Within r2SCAN+D3(BJ), S substituting for Br in ZrIBr2 (Cmcm) (1 in 16) is found to have a mean density of states in a window of roughly ±0.4 eV centred on EF of 0.182 states/eV per atom.
A neutral vacant indium site (Va_In) (site 1 of 2) in In₃PtMg₁₂ (P4/mmm, tetragonal) (32-atom simulation cell) was studied in PBEsol, where its mean density of states in a window of roughly ±0.4 eV centred on EF equals 0.427 states/eV per atom.
A neutral Sc-on-Al antisite (next to 8 Al and 4 Ti) in ScTiAl6 (P4/mmm) (32-atom cell) was studied in r2SCAN, where its mean density of states in a window of roughly ±0.4 eV centred on EF equals 0.411 states/eV per atom.
Within HSE06, cobalt at the copper position (Co_Cu) in Cu₄CsS₃ (P4/mmm, tetragonal) (substituted fraction x = 1/16) is found to have a mean density of states in a window of roughly ±0.4 eV centred on EF of 0.304 states/eV per atom, a spin polarisation of the electronic states near the Fermi level of 27.22 %, a total spin magnetic moment of the cell of 0.649 μ_B and a highest spin moment of any atom of 2.480 μ_B.
Within HSE12, tungsten at the chromium position (W_Cr) in Cr₂V₃ (I4/mmm, tetragonal) (substituted fraction x = 1/10) is found to have a mean density of states in a window of roughly ±0.4 eV centred on EF of 0.846 states/eV per atom.
Silver at the iridium position (Ag_Ir) in CuIr₂Mg₃ (C2/m, monoclinic) (substituted fraction x = 1/8) was studied in PBEsol, where its mean density of states in a window of roughly ±0.4 eV centred on EF equals 0.301 states/eV per atom.
A neutral vacant silver site (Va_Ag) (site 5 of 7) in ordered Ag₇Sn₀.₅Ge₀.₅ (Amm2, orthorhombic) (32-atom simulation cell) was studied in LDA, where its mean density of states in a window of roughly ±0.4 eV centred on EF equals 0.304 states/eV per atom.
Within PBEsol, BaNi2Sn2O7 (I4/mmm) (remark: not the ground state; doubtful: the moment doesn't fit the electron count, so bands are partly filled on this k-mesh) is found to have a mean density of states in a window of roughly ±0.4 eV centred on EF of 0.169 states/eV per atom, a spin polarisation of the electronic states near the Fermi level of -10.64 % and a highest spin moment of any atom of 1.508 μ_B.
Within SOGGA, NiRh₂YB (P2/m, monoclinic) is found to have a mean density of states in a window of roughly ±0.4 eV centred on EF of 0.163 states/eV per atom.
N substituting for Ge in GeSi7 (R-3m) (under +0.8% of biaxial strain in the (0001) plane ({111} on the underlying cubic axes), 1 in 4) was studied in SCAN+rVV10, where its mean density of states in a window of roughly ±0.4 eV centred on EF equals 0.420 states/eV per atom.
Within PBEsol, CdHg₂Ti (P4/mmm, tetragonal) is found to have a mean density of states in a window of roughly ±0.4 eV centred on EF of 0.823 states/eV per atom, a spin polarisation of the electronic states near the Fermi level of -2.33 % and a highest spin moment of any atom of 0.391 μ_B.
Within PBEsol, indium at the titanium position (In_Ti) in Rh₃Ti (Pm-3m, cubic) (substituted fraction x = 1/8) is found to have a mean density of states in a window of roughly ±0.4 eV centred on EF of 0.893 states/eV per atom.
Silver at the zinc position (Ag_Zn) in ZnZrSc₄ (P4/mmm, tetragonal) (substituted fraction x = 1/4) was studied in BEEF-vdW, where its mean density of states in a window of roughly ±0.4 eV centred on EF equals 1.434 states/eV per atom.
Within PBEsol, gold at the nickel position (Au_Ni) in Ni₂Nb (Fd-3m, cubic) (substituted fraction x = 1/16) is found to have a mean density of states in a window of roughly ±0.4 eV centred on EF of 1.404 states/eV per atom, a spin polarisation of the electronic states near the Fermi level of 0.16 %, a total spin magnetic moment of the cell of 1.084 μ_B and a highest spin moment of any atom of 0.073 μ_B.
Ga₃MgCa₄ (P4/mmm, tetragonal) was studied in r2SCAN-L, where its mean density of states in a window of roughly ±0.4 eV centred on EF equals 0.471 states/eV per atom.
Manganese at the molybdenum position (Mn_Mo) in MoTaSi (P-62m, hexagonal) (substituted fraction x = 1/9) was studied in PBEsol, where its mean density of states in a window of roughly ±0.4 eV centred on EF equals 0.363 states/eV per atom.
Silicon at the germanium position (Si_Ge) (site 1 of 8) in FeY₄Ge₈ (Pmm2, orthorhombic) (substituted fraction x = 1/16) was studied in r2SCAN, where its mean density of states in a window of roughly ±0.4 eV centred on EF equals 0.417 states/eV per atom and its spin polarisation of the electronic states near the Fermi level equals -16.11 %.
Within r2SCAN, Se substituting for O (next to 4 Sr) in Sr2Ru2O7 (I41/amd) (1 in 28) (remark: doubtful) is found to have a mean density of states in a window of roughly ±0.4 eV centred on EF of 0.281 states/eV per atom, a spin polarisation of the electronic states near the Fermi level of -39.87 %, a total spin magnetic moment of the cell of 9.912 μ_B and a highest spin moment of any atom of 1.534 μ_B.
Within LDA, Ni₃PtRu₃Ge₄ (P3m1, trigonal) is found to have a mean density of states in a window of roughly ±0.4 eV centred on EF of 0.743 states/eV per atom.
Within r2SCAN, L10 PtCo (P4/mmm, tetragonal) is found to have a mean density of states in a window of roughly ±0.4 eV centred on EF of 0.832 states/eV per atom, a spin polarisation of the electronic states near the Fermi level of -64.21 % and a highest spin moment of any atom of 2.124 μ_B. In the lab, it shows an ordered moment of 1.7 μB (for Co, on a powder).
Within r2SCAN, the neutral sulfur self-interstitial (Sᵢ) in Sc₄PSe₂S (P2/m, monoclinic) (32-atom simulation cell) is found to have a mean density of states in a window of roughly ±0.4 eV centred on EF of 0.413 states/eV per atom.
Molybdenum at the niobium position (Mo_Nb) in Pd₆NbMg (P4/mmm, tetragonal) (substituted fraction x = 1/4) was studied in HSE06 (remark: doubtful), where its mean density of states in a window of roughly ±0.4 eV centred on EF equals 0.227 states/eV per atom.
Within WC, ordered Ag₅Te₂Se₀.₅S₀.₅ (C2, monoclinic) is found to have a mean density of states in a window of roughly ±0.4 eV centred on EF of 0.380 states/eV per atom.
Within OFR2, Sn₂In₆Au₇ (R3, rhombohedral) is found to have a mean density of states in a window of roughly ±0.4 eV centred on EF of 0.398 states/eV per atom.
Within r2SCAN, Ni₃CuSr₂P₄ (P-4m2, tetragonal) is found to have a mean density of states in a window of roughly ±0.4 eV centred on EF of 0.463 states/eV per atom.
Mn₂LuC₂ (Fddd, orthorhombic) was studied in PBEsol, where its mean density of states in a window of roughly ±0.4 eV centred on EF equals 0.719 states/eV per atom and its frequency of the highest optical mode at Γ in the computed cell equals 827.2 cm-1.
Within r2SCAN, PdRuSc₂ (P4/mmm, tetragonal) (remark: doubtful) is found to have a mean density of states in a window of roughly ±0.4 eV centred on EF of 0.300 states/eV per atom.
Sr3Ta2TiO9 (P-3m1) was studied in HISS, where its mean density of states in a window of roughly ±0.4 eV centred on EF equals 0.187 states/eV per atom, its Voigt–Reuss–Hill shear modulus equals 103.3 GPa, its VRH-averaged elastic modulus E equals 264.8 GPa, its elastic constant C11 equals 331.9 GPa, its elastic constant C12 equals 124.9 GPa and its elastic constant C13 equals 147.4 GPa.
Manganese at the silicon position (Mn_Si) in ordered Sn₀.₁₂₅Ge₀.₇₅Si₀.₁₂₅ (Cm, monoclinic) (substituted fraction x = 1/4) was studied in r2SCAN (remark: doubtful: this method may have relaxed the cell to another structure than the given one), where its mean density of states in a window of roughly ±0.4 eV centred on EF equals 0.110 states/eV per atom, its spin polarisation of the electronic states near the Fermi level equals 8.48 %, its total spin magnetic moment of the cell equals 3.406 μ_B and its highest spin moment of any atom equals 3.711 μ_B.
LaMg₄Sr (F-43m, cubic) was studied in vdW-DF2, where its mean density of states in a window of roughly ±0.4 eV centred on EF equals 0.867 states/eV per atom.
Within PBEsol, aluminum at the copper position (Al_Cu) in copper bismuth oxide (I4/mmm, tetragonal) (substituted fraction x = 1/5) is found to have a mean density of states in a window of roughly ±0.4 eV centred on EF of 0.101 states/eV per atom.
HfAs (R3m) was studied in r2SCAN, where its mean density of states in a window of roughly ±0.4 eV centred on EF equals 0.263 states/eV per atom.